First-principles data

Within r2SCAN+rVV10, Ga2Se3 (space group R3m) is found to have an atomic volume of 23.4 Å^3/atom. In the lab, Ga2Se3 (Cc) shows a volume of 24.56 Å³/atom (diffraction).
Within r2SCAN, KCdZn3P3 (space group R3m) is found to have an atomic volume of 21.2 Å^3/atom.
Within PBEsol, CaMg2Pt (space group Pnma) is found to have an atomic volume of 21.9 Å^3/atom.
LiScTe2 (space group I41/amd) was studied in r2SCAN, where its atomic volume equals 26.0 Å^3/atom.
ScCuGe (space group P63mc) was studied in r2SCAN, where its atomic volume equals 16.3 Å^3/atom.
Within r2SCAN, Li2In5 (space group P4/mmm) is found to have an atomic volume of 23.0 Å^3/atom.
SrBeBiH (space group P3m1) was studied in r2SCAN+rVV10, where its atomic volume equals 19.9 Å^3/atom.
Within r2SCAN+rVV10, SrTa2Cl12 (space group I-42d) (no spin) is found to have an atomic volume of 31.5 Å^3/atom.